DFT results

LuFe4P12 in Im-3
functional: PET-OMat-S (machine-learned potential)
formation energy: -0.59 eV per atom

iron diantimonide in Pnnm
functional: PBEsol
density: 8.590 g/cm³
mean distance to the nearest neighbour: 2.526 Å
lattice constant a: 5.775 Å
lattice constant b: 6.429 Å
lattice constant c: 3.118 Å
mean distance from the Sb site to its 4 nearest neighbours: 2.631 Å
measured: density 8.16 g/cm³ (loellingite, 298 K), a = 5.825, b = 6.531, c = 3.195 Å (marcasite, X-ray diffraction, on the paper's own axes)

Hf₃ZrO₈ in Cmmm
functional: LDA
elastic Debye temperature: 504.3 K

CuNi₂Ti in Fm3̄m
functional: PBE
volume: 12.3 Å³ per atom

AlNa₅Se₂S₂ in P2₁
functional: PET-OMat-S (machine-learned potential)
formation energy: -1.13 eV per atom

La₂Ge in P6₃/mmc
functional: LAK
remark: doubtful: it includes the strain energy of another functional's geometry
formation energy: -0.50 eV per atom

Cu2ClBr in P3m1, +1.6% biaxial strain in the (0001) plane, other dimensions held
functional: GFN1-xTB (tight binding)
hole mass (harmonic mean over directions): 3.832 m_e
energy relative to the unstrained cell: 4.164 meV/atom
mean in-plane stress, positive in tension: 1.777 GPa

cubic cadmium selenide in F4̄3m
functional: Stillinger-Weber (force field)
shear modulus (Hill average): 31.25 GPa
Young's modulus (Hill average): 78.49 GPa
elastic constant C11: 87.51 GPa
elastic constant C12: 36.53 GPa
elastic constant C44: 35.82 GPa
Poisson's ratio (Hill average): 0.256
measured: CdSe (F-43m): Young's modulus 53 GPa (film, on GaSb (211)B substrate, nanoindentation); CdSe (P63mc): shear modulus 15.3 GPa, Poisson's ratio 0.37

Mg₆SeTe₅ in Cmmm, +2.4% biaxial strain in the (001) plane, other dimensions held
functional: SCAN
theoretical band gap: 0.93 eV

Bi₅SbTe₉, two-dimensional (2D) nanosheet, -1% biaxial strain in its plane
functional: PBEsol+D3(BJ)
theoretical smallest direct gap: 1.235 eV

gallium antimonide, on the lattice of GaBi
functional: PBE
remark: without LO-TO splitting
highest zone-center phonon frequency: 178 cm⁻¹
measured: GaSb (F-43m): highest zone-centre phonon 226 cm⁻¹ (by Raman scattering, on a bulk sample)

MoRuCN in P3m1
functional: SevenNet-l3i5 (machine-learned potential)
lowest optical phonon at the zone centre (negative if imaginary): -77.70 cm⁻¹

ScBi2FeO6 in R3, -1.5% uniaxial strain along [0001]
functional: HSEsol
remark: not the ground state
largest spin moment on one atom: 3.971 μB

Al₂GaInO₆ in Cm, -3% uniaxial strain along [100]
functional: MACE-MPA-0 (machine-learned potential)
energy relative to the unstrained cell: 4.714 meV/atom
uniaxial stress, positive in tension: -4.357 GPa

AlCd₂O₄ in Fd3̄m
functional: PBE
volume: 12.8 Å³ per atom

MoWO₆ in P4/mmm
functional: PET-OMat-S (machine-learned potential)
volume: 14.1 Å³ per atom